Simulation summary

Mg₂₆FeO₂₇ [#225] was studied in HSE06 hybrid DFT, where its calculated band gap equals 3.94 eV. Mg₂₆ZnO₂₇ [#225] was studied in HSE06 hybrid DFT, where its calculated band gap equals 6.35 eV. Within DFT (PBEsol), Cu26Pb [Fm-3m] is found to have a calculated band gap of 0.00 eV. Within HSE06 hybrid DFT, Mg₂₆NiO₂₇ [#225] is found to have a calculated band gap of 5.63 eV. Zn₁₆S₁₅F [#217] was studied in r2SCAN meta-GGA, where its calculated band gap equals 0.00 eV. Measurements on Ga2O3 (C2/m) find a band gap of 4.6 eV (beta, monoclinic, powder, 300 K, diffuse reflectance). Within HSE06 hybrid DFT, beta-Ga₂O₃ [#12] is found to have a calculated band gap of 4.18 eV. HfAu2Zn [Fm-3m] was studied in r2SCAN+rVV10, where its calculated band gap equals 0.00 eV. Within r2SCAN+rVV10, Heusler Cu₂HfAl is found to have a calculated band gap of 0.00 eV. Experiment gives CaS (Fm-3m) a band gap of 4.4 eV (indirect). Within HSE06 hybrid DFT, B1 CaS is found to have a calculated band gap of 3.41 eV. Within HSE06 hybrid DFT, ordered ZnTe₀.₀₆₂₅S₀.₉₃₇₅ [#217] is found to have a calculated band gap of 3.07 eV. Within r2SCAN meta-GGA, YTa3O9 [P21/m] is found to have a calculated band gap of 3.88 eV. Within HSE06 hybrid DFT, Na₇Lu₈PdS₁₆ [#12] is found to have a calculated band gap of 2.24 eV. ScAu2 [I4/mmm] was studied in r2SCAN meta-GGA, where its calculated band gap equals 0.00 eV. Sc₃GaO [#221] was studied in r2SCAN+rVV10, where its calculated band gap equals 0.00 eV.